- CoFePd2 [P3m1]: SevenNet-l3i5 (machine-learned potential) volume 14 Å³/atom
- Ag5Zn3 [Cmmm]: DFT (PBEsol) volume 16 Å³/atom
- As4BeGe2Zn [I-42m]: WC volume 21 Å³/atom
- Au2AgIn [I4/mmm]: r2SCAN meta-GGA volume 18 Å³/atom
- Sc4PSeS2 [P2/m], +2% biaxial strain in the (100) plane: r2SCAN meta-GGA volume 19 Å³/atom
- C3Hf5TaV [P3m1]: DFT (PBEsol) volume 16 Å³/atom
- rhombohedral BN, external pressure of 6 GPa: optB88-vdW volume 8 Å³/atom; vs measured: BN (F-43m) at ambient pressure: volume = 5.91 Å³/atom (diffraction)
- In2LaMgNi2 [P-3m1]: MACE-MPA-0 (machine-learned potential) volume 21 Å³/atom
- BiFeO6SrTi [R3]: PET-OMat-S (machine-learned potential) (remark: not the ground state) volume 13 Å³/atom
- CoNi3Sn6Y [Cm], (001)-plane biaxial strain: -3%: r2SCAN meta-GGA volume 19 Å³/atom
- ordered HfGa0.5Al1.5 [R-3m]: HSE06 hybrid DFT volume 17 Å³/atom
- AlBeIrZr [P-43m]: DFT (PBEsol) volume 15 Å³/atom